Computed values

DFT (PBEsol) run on monoclinic Ca2Ti2MnO8 (space group C2/m), -1% biaxial strain in the (001) plane finished: maximum spin magnetic moment on a single atom = 2.389 μ_B, strain energy = 1.510 meV per atom, direction-averaged in-plane stress σip (positive for tension) = -2.073 GPa
MACE-MPA-0+D3(BJ) (machine-learned potential) run on La2TiBiO6 (space group R3) finished: lowest zone-center optical phonon frequency (negative if imaginary) = 58.95 cm^-1
revTPSS run on HfSn2SiO8 (space group Cmmm), +3% biaxial strain in the (001) plane finished: atomic volume = 11.7 Å³ per atom
DFT (PBEsol) run on cubic perovskite CsCaF3 finished: average electron effective mass = 0.44 m_0
DFT (PBEsol) run on tetragonal MgAg5Cd4 (space group P4/mmm), -2% biaxial strain in the (110) plane finished: DOS within ~0.2 eV of EF = 0.243 states/eV per atom, strain energy = 8.895 meV per atom, direction-averaged in-plane stress σip (positive for tension) = -4.060 GPa
r2SCAN meta-GGA run on In6PAs5 (space group P3m1), -2.4% biaxial strain in the (0001) plane finished: atomic volume = 27.1 Å³ per atom
MACE-MPA-0 (machine-learned potential) run on rhombohedral CoCu (space group R-3m), -1.5% uniaxial strain along [11-20] finished: strain energy = 1.931 meV per atom, stress along the uniaxial loading direction (positive for tension) = -3.692 GPa
Tersoff (force field) run on quartz (SiO2) (space group P3_221) finished: atomic volume = 13.7 Å³ per atom [expt.: volume = 13.03 Å³/atom (diffraction)]
SevenNet-l3i5 (machine-learned potential) run on tetragonal TaNbO5 (space group I4mm) finished: atomic volume = 19.5 Å³ per atom
DFT (PBEsol) run on CuAu-ordered InGaSb2, +1% biaxial strain in the (001) plane finished: atomic volume = 31.8 Å³ per atom
DFT (PBEsol) run on tetragonal In3Al2As5 (space group I-4m2), on the lattice of In3Al2P5 finished: average electron effective mass = 0.09 m_0
DFT (PBEsol) run on cubic LiCaPb2 (space group F-43m) finished: atomic volume = 27.6 Å³ per atom
r2SCAN meta-GGA run on orthorhombic CrSb2 (space group Fdd2), -3% biaxial strain in the (010) plane finished: DOS within ~0.4 eV of EF = 0.249 states/eV per atom, maximum spin magnetic moment on a single atom = 3.008 μ_B [expt.: unstrained CrSb2 (marcasite, Pnnm): ordered moment = 1.94 μB (for Cr, neutron diffraction)]
revPBE run on orthorhombic SnGe (space group Imm2) finished: atomic volume = 31.5 Å³ per atom
DFT (PBEsol) run on Sr2Tl2NP (space group Pmmm), at 0.5 GPa finished: theoretical band-gap energy = 0.00 eV
DFT (PBEsol) run on chlorargyrite (AgCl) finished: theoretical band-gap energy = 0.72 eV [expt.: band gap = 3.3 eV (approximate)]
DFT (PBEsol) run on ilmenite NaBiO3 (space group R-3), +3.6% shear strain between [11-20] and [1-100] finished: mean nearest-neighbour distance = 2.154 angstrom, d_min(Bi–first shell) = 2.101 angstrom, longest Bi–X distance (X = first-shell neighbor) = 2.171 angstrom
vdW-DF2 run on trigonal Hg8S7Se (space group P3m1) finished: atomic volume = 28.3 Å³ per atom
rVV10 run on HfTa3CN3 (space group Amm2) (remark: doubtful: it includes the strain energy of another functional's geometry) finished: formation enthalpy = -0.99 eV/atom
AM05 run on cubic Rb2MnF6 finished: maximum spin magnetic moment on a single atom = 2.627 μ_B
DFT (PBEsol) run on rhombohedral In2GaAlS6 (space group R3), R3 order with 62% unlike pairs finished: crystal density = 4.381 g/cm³, mean nearest-neighbour distance = 2.435 angstrom, length of lattice vector a = 6.324 angstrom, cell parameter along the c axis = 34.05 angstrom
DFT (PBEsol) run on LiNbO2 (space group P63/mmc), -0.5% biaxial strain in the (11-20) plane finished: length of lattice vector a = 2.882 angstrom, cell parameter along the c axis = 10.34 angstrom, crystal density = 5.869 g/cm³, mean nearest-neighbour distance = 2.095 angstrom, d_min(Nb–first shell) = 2.119 angstrom, longest Nb–X distance (X = first-shell neighbor) = 2.125 angstrom [expt.: unstrained LiNbO2 (P63/mmc): a = 2.921, c = 10.459 Å (diffraction)]
DFT (PBEsol) run on HfZrO4 (space group Pc), +1.5% uniaxial strain along [001] finished: length of lattice vector a = 5.105 angstrom, b-axis lattice constant = 5.154 angstrom, cell parameter along the c axis = 5.349 angstrom, crystal density = 7.992 g/cm³, mean nearest-neighbour distance = 2.071 angstrom, d_min(Hf–first shell) = 2.032 angstrom
DFT (PBEsol) run on HfSTe, sheet, +1.2% biaxial strain in its plane finished: mean nearest-neighbour distance = 2.643 angstrom, vertical height h between the lowest and highest atoms = 3.156 angstrom, d_min(Hf–first shell) = 2.524 angstrom, longest Hf–X distance (X = first-shell neighbor) = 2.524 angstrom